When tetragonal GaNi3 (I4/mmm, no. 139) (under uniaxial strain of -1.5% in the [110] direction) is calculated with r²SCAN (remark: doubtful: the average over energy may be far from the value at the Fermi level itself, and can even change the other way), the density of states within about 0.2 eV of the Fermi level is 1.325 states/eV per atom.

When tetragonal Nb2TiGe2 (P4/mbm, no. 127) is calculated with r²SCAN, the formation energy is -0.62 eV per atom.

We ran AM05 on Ta4W2Mo3 (P-3m1) and found that its density of states within about 0.2 eV of the Fermi level is 0.609 states/eV per atom.

When rhombohedral SnCo2La2 (R-3m, no. 166) is calculated with r2SCAN+rVV10, the volume is 28.0 Å³ per atom.

We ran SCAN on monoclinic CdAg2GeS3Se (Cm, no. 8) and found that its mean electron effective mass is 0.12 electron masses.

We ran PBEsol+DMFT on Mn2IrCo2PdAl2 (Imma) and found that its largest lasting moment of a d shell in the paramagnet is 3.606 μB and its largest instantaneous moment of a d shell is 3.756 μB.

We ran GGA-PBEsol on cubic Cu7Nb (Fm-3m, no. 225) and found that its volume is 12.4 Å³ per atom.

When cubic Rh3Pu (Pm-3m, no. 221) (biaxially strained by +1.2% in the (111) plane) is calculated with r2SCAN+SOC, the volume is 15.9 Å³ per atom. As measured, unstrained Rh3Pu (Pm-3m) has a volume of 16.51 Å³/atom (diffraction).

We ran SevenNet-0 (machine-learned potential) on cubic Ni7Mo (Fm-3m, no. 225) and found that its bulk modulus is 210 GPa.

When tetragonal TiCaO3 (uniaxial [110] strain of +1.5%, laterally clamped) is calculated with GGA-PBEsol (remark: without LO-TO splitting), the highest zone-center phonon frequency is 817 cm⁻¹.

We ran r²SCAN on trigonal Mo2AgYO8 (P-3m1, no. 164) and found that its formation energy is -2.28 eV per atom.

When Ir5Pd (P4/mmm) is calculated with PBEsol+DMFT, the largest lasting moment of a d shell in the paramagnet is 0.045 μB, the largest instantaneous moment of a d shell is 0.793 μB and the mass enhancement of the quasiparticles is 1.013.